DFT (PBEsol) run on Nb2Mo5Co (No. 47) finished: atomic volume = 15.3 Å3/atom
PET-MAD-S 1.6 (machine-learned potential) run on Ir3RuO8 (No. 71), ε_[100] = +2%, uniaxial finished: atomic volume = 10.7 Å3/atom
DFT-LDA run on YNi3Si2 (No. 191) finished: atomic volume = 13.1 Å3/atom
PET-OMat-S (machine-learned potential) run on LiNbO3-type TiMnO3, pressurized to 2.5 GPa finished: atomic volume = 11.0 Å3/atom [experimental value: TiMnO3 (R-3) at ambient pressure: volume = 10.89 Å³/atom (diffraction)]
DFT (PBEsol) run on V2InC (No. 194) finished: atomic volume = 13.0 Å3/atom
PET-OMat-S (machine-learned potential) run on β-BBO, ε_[0001] = +1%, uniaxial finished: atomic volume = 14.5 Å3/atom [experimental value: unstrained BaB2O4 (R3c): volume = 13.66 Å³/atom (163 K, diffraction)]
r2SCAN meta-GGA run on GaAl2B2As5 (R3m) finished: atomic volume = 19.1 Å3/atom
HSE06 hybrid DFT run on Na5HF4 (No. 12), (010)-plane biaxial strain: +1% finished: atomic volume = 12.9 Å3/atom
r2SCAN+D3(BJ) run on trifluoroiodomethane (No. 36) (remark: doubtful: two programs disagree under rev-vdW-DF2) finished: atomic volume = 19.4 Å3/atom
PET-MAD-S 1.6 (machine-learned potential) run on ordered Ge0.8125Sn0.1875 (No. 160) finished: atomic volume = 25.3 Å3/atom
HSE06 hybrid DFT run on Co4AgSn5 (No. 123) (remark: doubtful) finished: atomic volume = 19.7 Å3/atom
DFT (PBEsol) run on chromium diboride (No. 166) finished: atomic volume = 7.7 Å3/atom [experimental value: CrB2 (P6/mmm): volume = 7.82 Å³/atom (diffraction)]
r2SCAN meta-GGA run on Ca5Pt2Sn (I4/mcm) finished: atomic volume = 27.6 Å3/atom
r2SCAN meta-GGA run on HfNb3In2 (P1), -1% biaxial strain in the (001) plane finished: atomic volume = 19.5 Å3/atom
HSE06 hybrid DFT run on Ba2PbTe3 (No. 164) finished: atomic volume = 40.5 Å3/atom
MACE-MPA-0 (machine-learned potential) run on L10 FeNi finished: atomic volume = 11.4 Å3/atom [experimental value: volume = 11.49 Å³/atom (diffraction)]
r2SCAN meta-GGA run on SrBeSi (No. 62) finished: atomic volume = 22.7 Å3/atom
DFT (PBEsol) run on Fe7Pt (No. 65), (010)-plane biaxial strain: +2% finished: atomic volume = 12.0 Å3/atom
r2SCAN+D4 run on MgZnSiAl2 (No. 107), ε_[110] = +1%, uniaxial finished: atomic volume = 17.5 Å3/atom
DFT (PBEsol) run on V6TaMn (No. 65) finished: atomic volume = 13.2 Å3/atom
DFT-LDA run on CoAgPtNiAl4 (No. 47) finished: atomic volume = 12.9 Å3/atom
rev-vdW-DF2 run on alpha-KrF2 (I4/mmm), at 2 GPa finished: atomic volume = 16.6 Å3/atom
HSE06 hybrid DFT run on infinite-layer LaNiO2, ε_[001] = +0.8%, uniaxial finished: atomic volume = 13.2 Å3/atom
PET-OMat-S (machine-learned potential) run on InRuGa (No. 63) finished: atomic volume = 17.2 Å3/atom
MACE-MPA-0 (machine-learned potential) run on TiAlO3 (No. 148) finished: atomic volume = 9.7 Å3/atom
PET-OMat-S (machine-learned potential) run on Pt2Si3 (No. 116) finished: atomic volume = 15.8 Å3/atom
SevenNet-l3i5 (machine-learned potential) run on PuAl2 (P6/mmm) (remark: not the ground state) finished: atomic volume = 20.8 Å3/atom
HSE06 hybrid DFT run on Al8PAs5Sb2 (No. 160), (11-20)-plane biaxial strain: +1% finished: atomic volume = 24.4 Å3/atom
GFN1-xTB (tight binding) run on Ga4Al4P5As3 (No. 25), pressurized to 4 GPa finished: atomic volume = 21.0 Å3/atom
PET-OMat-S (machine-learned potential) run on MnCoB2 (No. 26), pressurized to 2 GPa finished: atomic volume = 8.0 Å3/atom
PET-MAD-S 1.6 (machine-learned potential) run on In3GaAl3P7 (No. 160) finished: atomic volume = 22.6 Å3/atom
DFT (PBEsol) run on chalcopyrite zinc tin nitride (No. 122) finished: atomic volume = 13.3 Å3/atom